DFT results

Compound & Space group & Case & Method & Volume per atom [A^3/atom] & lab value \\
\hline
CdTe & P63/mmc, hexagonal & - & DFT (PBE) & 28.9 & CdTe (F-43m): volume = 34.01 Å³/atom (diffraction) \\
ordered Cd0.5Mg0.5Te & P3m1, trigonal & - & PET-OMat-S (machine-learned potential) & 35.4 & - \\
Cs6OCl4 & R-3c & -1% biaxial strain in the (0001) plane & DFT (PBE) & 40.4 & unstrained Cs6OCl4 (R-3c): volume = 38.18 Å³/atom (diffraction) \\
Cd2GeSiO6 & R3 & +2.4% uniaxial strain along [0001] & r2SCAN meta-GGA & 11.0 & - \\
Cu2InGaO4 & Pnnm & +2% biaxial strain in the (100) plane & BLYP & 13.8 & - \\
simple cubic Bi & Pm-3m, cubic & - & r2SCAN meta-GGA & 34.5 & Bi (R-3m): volume = 35.39 Å³/atom (diffraction) \\
ordered WGe0.5Si1.5 & I41md, tetragonal & +2% [001] uniaxial strain & DFT-LDA & 13.8 & - \\
ordered AlP0.5Sb0.5 & R3m, rhombohedral & - & DFT (PBE) & 25.4 & - \\
Al2Cu3Ag3 & Pm, monoclinic & - & PET-OMAD-S (machine-learned potential) & 14.1 & - \\
InKS2 & R-3m, rhombohedral & under biaxial strain of +1.5% in the (0001) plane & DFT (PBEsol) & 24.0 & unstrained InKS2 (C2/c): volume = 27.91 Å³/atom (diffraction) \\
ordered W0.5Mo0.5Se2 & P-3m1, trigonal & - & PET-OMAD-S+D3(BJ) (machine-learned potential) & 18.8 & - \\
GaAlInSc2N5 & Cm, monoclinic & under biaxial strain of -1.5% in the (001) plane & DFT (PBE) & 10.8 & - \\
MoReTe4 & P-6m2 & - & rev-vdW-DF2 & 25.5 & - \\
TiHfSr2O6 & Amm2, orthorhombic & +2.4% [100] uniaxial strain & r2SCAN meta-GGA & 13.2 & - \\
h-MgO & - & - & DFT (PBE) & 11.3 & MgO (Fm-3m): volume = 9.34 Å³/atom (diffraction) \\
diamond-cubic Ge & Fd-3m & - & GFN1-xTB (tight binding) & 24.4 & volume = 22.64 Å³/atom (298 K, diffraction) \\
Nb3MnSe6 & P6322 & - & DFT (PBEsol) & 19.6 & - \\
Co2LaGe2 & I4/mmm, tetragonal & - & PET-OMat-S (machine-learned potential) & 17.3 & - \\
ordered HgSe0.5Te0.5 & P3m1, trigonal & +3% [11-20] uniaxial strain & Stillinger-Weber (force field) & 31.1 & - \\
GaAlN2 & P4/mmm & -0.8% biaxial strain in the (001) plane & DFT-LDA & 8.6 & - \\
Pb4CuSe4S4 & R3m, rhombohedral & under biaxial strain of -1.2% in the (0001) plane & DFT (PBE) & 27.2 & - \\
Ti2Co2NiSi4 & P3m1 & -0.75% biaxial strain in the (11-20) plane & MACE-MPA-0 (machine-learned potential) & 13.8 & - \\
Cd5Hg3S7Se & R3m & +1.5% uniaxial strain along [0001] & DFT-LDA & 24.9 & - \\
Zn3CdS2Se2 & Cmm2, orthorhombic & - & DFT (PBE) & 23.2 & - \\